Calculated properties

We ran PET-MAD-S 1.6 (machine-learned potential) on YIn2N3 (space group C2/c) ((001) biaxial strain, ε = -1.5%) and found that its volume per atom is 13.0 Å3/atom.
We ran DFT (PBEsol) on ordered SnS0.5Se0.5 (space group R-3m) and found that its volume per atom is 25.0 Å3/atom.
When Ge3ZrO8 (space group Cmmm) is calculated with DFT (PBEsol), the volume per atom is 9.9 Å3/atom.
We ran DFT (PBEsol) on ordered Ga0.75Al0.25N (space group P3m1) ((10-10) biaxial strain, ε = -2.4%) and found that its volume per atom is 10.8 Å3/atom.
We ran DFT-LDA on Na2PdC2 (space group P-3m1) and found that its volume per atom is 17.0 Å3/atom.
We ran DFT (PBE) on CoSe (space group Cmcm) ((001) biaxial strain, ε = +1%) and found that its volume per atom is 15.0 Å3/atom. Experimentally, unstrained CoSe (P63/mmc) has a volume of 15.12 Å³/atom (diffraction).
We ran rVV10 on GeSc2Se2Te2 (space group R3m) ((0001) biaxial strain, ε = +2%) and found that its volume per atom is 27.9 Å3/atom.
When Gd3Hg4Ge (space group I4/mcm) is calculated with PBE+U, the volume per atom is 25.4 Å3/atom.
When high quartz (SiO2) is calculated with PET-OMat-S (machine-learned potential), the volume per atom is 14.0 Å3/atom. Experiment gives it a volume of 13.23 Å³/atom (diffraction).
We ran MACE-MPA-0 (machine-learned potential) on TiSnPt2S8 (space group C2/m) ((001) biaxial strain, ε = +2.4%) and found that its volume per atom is 22.0 Å3/atom.
When Bi2TeSe (space group P3m1) (-3% uniaxial strain along [1-100]) is calculated with PBE+D3(BJ), the volume per atom is 30.9 Å3/atom.
We ran r2SCAN meta-GGA on Co4Hf4Si7 (space group I4/mmm) (+3% biaxial strain in the (001) plane) and found that its volume per atom is 14.2 Å3/atom.
We ran DFT (PBEsol) on L12 PdFe3 (space group Pm-3m) and found that its volume per atom is 12.4 Å3/atom. Measurements on PdFe3 (Pm-3m) find a volume of 13.91 Å³/atom (diffraction).
When Sn2CGe (space group Pm) is calculated with rev-vdW-DF2, the volume per atom is 21.2 Å3/atom.
When PdNiGeSi (space group Pm) is calculated with PET-OMat-S (machine-learned potential), the volume per atom is 14.4 Å3/atom.
When TiNbSi4 (space group Amm2) is calculated with DFT (PBEsol), the volume per atom is 14.4 Å3/atom.
We ran SevenNet-0 (machine-learned potential) on LuTaO4 (space group P-4m2) and found that its volume per atom is 11.2 Å3/atom. Measurements on LuTaO4 (P2/c) find a volume of 11.92 Å³/atom (diffraction).
When SiC3 (space group Imm2) (+1% uniaxial strain along [100]) is calculated with DFT (PBEsol), the volume per atom is 8.1 Å3/atom.
When TiTa2NbC4 (space group R3m) ((0001) biaxial strain, ε = -2%) is calculated with PET-MAD-S 1.6 (machine-learned potential), the volume per atom is 10.7 Å3/atom.
When HfWO5 (space group Pmn2_1) (-3.6% [100] uniaxial strain) is calculated with PET-OMat-S (machine-learned potential), the volume per atom is 14.4 Å3/atom.
When IrCoAl2 (space group P4/mmm) is calculated with DFT (PBEsol), the volume per atom is 12.4 Å3/atom.
When Rb2AgInCl6 double perovskite (space group Fm-3m) is calculated with DFT (PBEsol), the volume per atom is 27.3 Å3/atom.
We ran DFT (PBE) on ordered AlAs0.5P0.5 (space group P-4m2) (+1.5% [001] uniaxial strain) and found that its volume per atom is 22.5 Å3/atom.
When TiRuCN (space group R3m) is calculated with DFT (PBEsol), the volume per atom is 9.8 Å3/atom.
When SnPb2SiGe4 (space group Amm2) ((010) biaxial strain, ε = -0.75%) is calculated with DFT (PBE), the volume per atom is 29.1 Å3/atom.
When Ga5AlN6 (space group P3m1) is calculated with PET-OMat-S (machine-learned potential), the volume per atom is 11.6 Å3/atom.
We ran revTPSS on Pd (pressure: 6 GPa) and found that its volume per atom is 14.2 Å3/atom. Measurements on Pd (Fm-3m) at ambient pressure find a volume of 14.71 Å³/atom (diffraction).
When Mn3NiN (space group P-4m2) (-1.2% biaxial strain in the (001) plane) is calculated with SevenNet-l3i5 (machine-learned potential) (remark: doubtful), the volume per atom is 11.3 Å3/atom. In experiments on unstrained Mn3NiN (Pm-3m), the volume is 11.74 Å³/atom (diffraction).
We ran rigid-ion Morse (force field) on SnGeSi2O8 (space group Cmm2) and found that its volume per atom is 9.5 Å3/atom.
When Na6PBi (space group R-3m) ((0001) biaxial strain, ε = +3.6%) is calculated with PBE+D3(BJ), the volume per atom is 24.9 Å3/atom.
We ran MACE-MPA-0 (machine-learned potential) on KNaVF6 (space group F-43m) ((001) biaxial strain, ε = +1%) and found that its volume per atom is 17.1 Å3/atom.
When hexagonal-diamond Ge (space group P6_3/mmc) (-1% [11-20] uniaxial strain) is calculated with DFT-LDA, the volume per atom is 21.7 Å3/atom. In experiments on unstrained Ge (Fd-3m), the volume is 22.64 Å³/atom (298 K, diffraction).